At the rVV10 level, Hf₂TiSe₆ (C2/m) shows a heat of formation of -1.2 eV per atom.
According to r²SCAN0+SOC, BaNbBiO6 (P312) has a volume per atom of 16 Å3/atom.
At the PET-OMAD-S (machine-learned potential) level, InTe (Pnnm) shows a volume per atom of 29 Å3/atom. In the lab, InTe (Fm-3m) shows a volume of 29.22 Å³/atom (diffraction).
According to HSE, CaSbO₂Cl (P2₁/m) ((001) biaxial strain, ε = +2%) has a calculated minimum vertical band gap of 4.863 eV.
According to GGA-PBEsol, Na6OTe2 (Fm-3m) (remark: doubtful) has a harmonic mean of the directional hole effective masses of 1.417 m0.
At the optB88-vdW level, GaAuBi2 (R3m) shows a mean density of states in a window of roughly ±0.2 eV centred on EF of 0.565 states/eV per atom and a mean carrier speed at the Fermi energy of 5.603 10⁵ m/s.
At the SCAN level, rocksalt InP (Fm3̄m) ((110) biaxial strain, ε = -1%) shows a mean density of states in a window of roughly ±0.2 eV centred on EF of 0.499 states/eV per atom and a mean carrier speed at the Fermi energy of 7.240 10⁵ m/s.
According to optB88-vdW, chalcopyrite ZnSnN₂ has a volume per atom of 14 Å3/atom.
At the PET-MAD-S 1.6 (machine-learned potential) level, Cu4SnBi (F-43m) shows a lowest optical-branch frequency at the BZ center (negative for an imaginary mode) of 60.84 cm-1.
At the PET-OMat-S (machine-learned potential) level, CsLuSeTe (R3m) shows a C44 of 19.34 GPa, a Poisson's ratio νH in the Hill approximation of 0.247, a longitudinal wave velocity of the polycrystalline aggregate of 3.037 km s⁻¹, an isotropic aggregate VS of 1.761 km s⁻¹ and a Debye temperature (elastic) of 177.5 K.
According to r²SCAN, Y4TiAl5 (P4/mmm) has a mean density of states in a window of roughly ±0.2 eV centred on EF of 0.344 states/eV per atom, a spin polarization ratio near the Fermi energy of -9.49 % and a maximum local spin moment of 0.970 Bohr magnetons.
At the GGA-PBEsol level, CsTlI₂ (R3m) shows a lowest optical-branch frequency at the BZ center (negative for an imaginary mode) of 35.31 cm-1, an average ε∞ of 4.063, a mean long-wavelength refractive index of 2.016 and a birefringence (ne − no) of -0.041.
According to r²SCAN, BaTiNb2O8 (P-3m1) (+3% uniaxial strain along [11-20]) has a mean strain normal to the load axis of -1.082 %.
According to DD-RSH-CAM, CuAlSnS₄ (I4̄) (using the CuAlSnSe₄ cell parameters) has a calculated minimum vertical band gap of 3.039 eV.
At the GGA-PBEsol level, RuP₄ (C222₁) shows a volume per atom of 15 Å3/atom. When RuP4 (P-1) is measured, the volume is 15.44 Å³/atom (diffraction).
According to r²SCAN, Sr₂SH₂ (I4/mmm) (remark: doubtful) has a harmonic mean of the directional hole effective masses of 1.257 m0.
At the PET-MAD-S 1.6 (machine-learned potential) level, InGa₆Sb₇ (I4̄m2) shows a C44 of 34.65 GPa, a Poisson's ratio νH in the Hill approximation of 0.261, a HV (empirical estimate) of 4.038 GPa, a longitudinal wave velocity of the polycrystalline aggregate of 3.868 km s⁻¹, an isotropic aggregate VS of 2.200 km s⁻¹ and a Debye temperature (elastic) of 235.0 K.
At the PBEsol+D3(BJ) level, CuInSiO4 (Imma) (remark: doubtful: the gap is so narrow that the bands may be inverted) shows a CBM effective mass of 0.71 m0.
At the r²SCAN level, SrSnV₂O₈ (P3̄m1) ((112̄0) biaxial strain, ε = -1.5%) (remark: without LO-TO splitting) shows an ω_max(Γ) of 988 cm-1.
According to r²SCAN, Al₃GaN₂AsP (Cm) has a mean density of states in a window of roughly ±0.4 eV centred on EF of 0.129 states/eV per atom, a highest Gamma-point phonon wavenumber of the calculated cell of 540.8 cm-1 and an E_mix (ref. Al₃GaN₂As₂ and Al₃GaN₂P₂, both Cmm2) of 4.155 meV per atom.
At the BEEF-vdW level, Ba₂Hg₃Ga (Pmm2) (remark: doubtful) shows a mean density of states in a window of roughly ±0.2 eV centred on EF of 0.570 states/eV per atom.
At the PET-MAD-S 1.6 (machine-learned potential) level, Cd₄ZnS₄Se (R3m) shows a lowest optical-branch frequency at the BZ center (negative for an imaginary mode) of 27.50 cm-1, a directionally averaged lattice thermal conductivity κL at 300 K of 8.388 W/(m·K), an in-plane (⊥ c) lattice thermal conductivity at 300 K of 8.977 W/(m·K) and a direction-averaged lattice contribution to the thermal conductivity at 300 K with every element isotopically pure of 8.703 W/(m·K).
According to r²SCAN+rVV10, BiSbOS₂ (P4/nmm) (remark: doubtful: it includes the strain energy of another functional's geometry) has a heat of formation of -0.8 eV per atom.
According to r²SCAN, Fe₆BSiGe (P6̄) has a magnetic moment per atom of 1.5 μB/atom.
According to TPSS, Sr₃PbTe₄ (P4/mmm) (remark: doubtful: it includes the strain energy of another functional's geometry) has a heat of formation of -1.5 eV per atom.
According to SevenNet-0 (machine-learned potential), SrPt₃Ag₂ (P6/mmm) (remark: without LO-TO splitting) has an ω_max(Γ) of 204 cm-1.
According to r²SCAN, CaZnOS (P6₃mc) has a heat of formation of -2.1 eV per atom.
At the r²SCAN+D3(BJ) level, NaLiCdTiO₄ (I4̄) shows an average ε∞ of 3.397, a mean long-wavelength refractive index of 1.843 and a birefringence (ne − no) of 0.050.
According to r²SCAN, KMgBO3 (C2/c) (remark: doubtful) has a harmonic mean of the directional hole effective masses of 2.932 m0.
At the rVV10 level, N₂Se₃O (Cc) shows a lowest optical-branch frequency at the BZ center (negative for an imaginary mode) of 46.37 cm-1.
At the BEEF-vdW level, YAu₂ (I4/mmm) shows a volume per atom of 22 Å3/atom.
At the LDA level, LaBiAl₂O₆ (R3) shows a volume per atom of 11 Å3/atom.